Computed values

LaIn2SiGe in I4mm; SevenNet-0 (machine-learned potential); shear modulus (Hill average) 6.50 GPa; Young's modulus (Hill average) 18.77 GPa; elastic constant C11 70.63 GPa; elastic constant C12 57.37 GPa; elastic constant C13 42.92 GPa; elastic constant C33 72.45 GPa
AlH<sub>3</sub>Se<sub>3</sub> in P2<sub>1</sub>2<sub>1</sub>2<sub>1</sub>; DFT (PBE); volume 17.3 Å³/atom
C<sub>3</sub>Si<sub>7</sub> in R3m; PET-MAD-S 1.6 (machine-learned potential); bulk modulus 131 GPa
cubic PbZrO3 in Pm-3m; DFT (PBEsol); volume 14.2 Å³/atom; vs measured: PbZrO3 (Pbam): volume = 14.25 Å³/atom (300 K, diffraction)